HfSn₂S₃Se₃ in P3m1 by HSE06+D3(BJ) -> elastic tensor component C13 14.61 GPa, elastic tensor component C33 44.97 GPa, elastic tensor component C44 14.31 GPa, Poisson's ratio (Voigt–Reuss–Hill average) 0.231
Ru2PdPtO8 in Immm by r2SCAN meta-GGA -> average volume per atom 11 Å³/atom
Hf₂Ru in P3̄m1 by HSE06 hybrid DFT (remark: without LO-TO splitting) -> highest-frequency Γ mode without LO–TO splitting 185 1/cm
Cs₂Sr₂PBi in P4mm by SevenNet-l3i5 (machine-learned potential) -> lowest zone-centre optic mode frequency (negative when imaginary) 28.75 1/cm
Zr₆Si₂Al in P6̄2m by DFT (PBEsol) (remark: doubtful: the average over energy may be far from the value at the Fermi level itself, and can even change the other way) -> density of states N(E) averaged over approximately E_F ± 0.2 eV 1.127 states/eV per atom
MnPdNi₂ in P4/mmm by PET-OMat-S (machine-learned potential) (remark: without LO-TO splitting) -> highest-frequency Γ mode without LO–TO splitting 257 1/cm
Nb₈Ni₃Ru in C2/m, biaxially strained by -3% in the (001) plane, cell otherwise fixed by r2SCAN meta-GGA -> density of states N(E) averaged over approximately E_F ± 0.4 eV 0.892 states/eV per atom, strain-induced change in total energy 39.54 meV/atom, half-trace of the in-plane stress tensor (compression negative) -14.31 GPa
PdNi₂InSb in P3m1, at 2.5 gigapascals by DFT (PBEsol) -> computed band gap 0.0 eV
C16 Zr₂Ni, +2.25% [110] uniaxial strain by PET-OMat-S (machine-learned potential) -> lowest zone-centre optic mode frequency (negative when imaginary) 102.3 1/cm
CdZnSe2 in P-4m2, -2% biaxial strain in the (001) plane by HSE06 hybrid DFT -> computed lowest direct band-gap energy E_dir 1.801 eV; vs observed: unstrained CdZnSe2 (alloy, F-43m): band gap 2.1 eV (experimental value quoted from Adachi's 2009 compilation)
La₂InSn in P4/mmm, using the La₂InGa cell parameters by HSE06 hybrid DFT -> density of states N(E) averaged over approximately E_F ± 0.2 eV 0.870 states/eV per atom, ⟨v_F⟩ 3.923 10⁵ m/s
aluminum arsenide (AlAs) in P4₂/mnm by HSE06 hybrid DFT -> unit-cell parameter a 6.906 angstrom, unit-cell edge length c 4.036 angstrom, volumetric mass density 3.517 g/cm^3, mean NN distance 2.445 angstrom; vs observed: AlAs (F-43m): density 3.7 g/cm³